First-principles data

Formula; Symmetry; System; experiment; Method; Remark; Result
tetragonal Ge4Li12Na3O16Rb(110); I4/m; -; -; DFT (r2SCAN); may be polar; E_surf 1.20 J/m²
tetragonal Al2CS; I-42d; -; -; DFT (r2SCAN); -; magnetic moment 0.00 μB per atom
orthorhombic Pb5Zr2Ti3O15 (PZT 40/60); Cmm2; -; -; hybrid DFT (HSE06); -; formation energy per atom -2.44 eV atom⁻¹
rhombohedral GeInSe(11-20); R-3m; against: water; -; band alignment in G0W0 (on r²SCAN's bands); -; "IP (G0W0) 5.46 eV; electron affinity χ at the G_0W_0 level 4.67 eV; CBM energy above the H⁺/H₂ redox level at pH 7 (G₀W₀) -0.64 eV; O₂/H₂O redox energy at pH 7 relative to the G0W0 quasiparticle VBM 0.21 eV; G0W0 min(HER margin, OER margin) at pH = 7 -0.64 eV"
tetragonal Sc2SeSi; I4_1/amd; -; -; r²SCAN+rVV10; -; "crystal density 4.02 g/cc; energy relative to competing phases 55 meV per atom; E_coh 5.32 eV atom⁻¹; total density of states (TDOS) at EF 0.16 per eV per atom"
hexagonal Pd5Sr; P6/mmm; -; -; r²SCAN+rVV10; -; incompressibility 128 GPa
orthorhombic Dy3GaO6; Cmc2_1; -; -; DFT (r2SCAN); -; formation energy per atom -3.49 eV atom⁻¹
triclinic Cu13Pt2(221); P-1; -; -; DFT (r2SCAN); -; work function 4.91 eV
rhombohedral F48NbSe7; R-3; -; -; DFT (r2SCAN); -; formation energy per atom -1.87 eV atom⁻¹
Ba16NiGe16Si15; R3; -; -; DFT (r2SCAN); -; volume per atom 26.5 Å^3/atom
cubic TiSiO4 (titanium orthosilicate); F-43m; -; -; DFT (r2SCAN); -; "crystal density 1.89 g/cc; energy relative to competing phases 85 meV per atom; E_coh 6.54 eV atom⁻¹"
orthorhombic Co5FeGa6(001); Immm; -; -; DFT (r2SCAN); on the CoGa side of (001), with the saddle 0.42 eV below the gas; Ea(H2(g) dissociative adsorption, r2SCAN) 0 eV
monoclinic lithium metavanadate; -; -; -; r²SCAN+rVV10; -; "single-particle level of the hole polaron measured from the VBM 2.24 eV; self-trapping energy EST of a hole 0.895 eV"
PtCu6; R-3m; (10-17) surface; -; the study of adsorption in HSE06 (starting from r²SCAN's structures); -; "E_ads(H) from HSE06 -0.446 eV; adsorption energy E_ads of CO calculated with the HSE06 hybrid functional -1.66 eV; difference in adsorption energy (H minus CO) at the HSE06 level 1.21 eV"
η-carbide-type OZn3Zr3(311); -; -; -; r²SCAN+rVV10; -; E_surf 1.93 J/m²
orthorhombic Mo4O11Y4; Pbam; -; -; DFT (r2SCAN); -; magnetic moment 0.00 μB per atom
beta-manganese pyrovanadate; -; -; density = 3.79 g/cm³ (thortveitite type, pycnometry); r²SCAN+U; -; "crystal density 3.84 g/cc; energy relative to competing phases -16 meV per atom"
thortveitite-type indium disilicate; -; -; -; r²SCAN+rVV10, averaged at 300 K; -; average hole effective mass 5.39 m₀
GdTa3O9; C2/c; (101) surface; -; r²SCAN+rVV10; a learned potential puts a cut that couldn't be used 0.17 J/m² lower; "electron affinity (semilocal DFT) 3.08 eV; ionisation energy I at the semilocal level 7.73 eV"
inverse spinel nickel gallate; Imma; -; NiGa2O4 (alloy, Fd-3m): band gap = 3.8 eV (film, spectroscopic ellipsometry); hybrid DFT (HSE06); -; "theoretical Eg^dir 3.12 eV; crystal density 6.17 g/cc; energy relative to competing phases 5 meV per atom"
hexagonal AlMnPt(0001); P6_3/mmc; slab: large; -; learned potential, on a structure that it relaxed and DFT didn't; -; E_ads(O) from an ML potential on its own relaxed geometry without DFT relaxation -0.702 eV
Ag2CdGeS4; Pmn21; -; -; hybrid DFT (HSE06); -; lowest antisite pair formation energy 0.23 eV
CaZn2N2; P-3m1; -; band gap = 1.98 eV (trigonal, isostructural to CaMg2N2, ceramic, 10 K, photoluminescence); HSE06+D3; -; theoretical Eg 2.09 eV
ScIn; P4/mmm; (101) surface; -; r²SCAN+rVV10; -; work function 4.11 eV
rhombohedral Mg3MoO6; R3; -; -; r²SCANh; -; theoretical Eg 3.68 eV
orthorhombic Cd3O4Sr; Cmmm; -; -; r²SCAN+rVV10; -; volume per atom 13.8 Å^3/atom
monoclinic As2CoMgO7; P2_1/c; -; -; r²SCAN+U; -; incompressibility 104 GPa
rhombohedral InSbSe; R-3m; -; -; optB86b-vdW; -; theoretical Eg 0.00 eV
orthorhombic BaO3Zn2(010); Immm; -; -; DFT (r2SCAN); -; E_surf 0.83 J/m²
cubic BrMoS; F-43m; -; -; DFT (r2SCAN); -; theoretical Eg^dir 1.08 eV
trigonal CaO6TeTi(0001); P312; -; -; DFT (r2SCAN); -; E_vac − E_VBM 5.69 eV
orthorhombic B3HfTa; Cmcm; -; -; DFT (r2SCAN); -; theoretical Eg 0.00 eV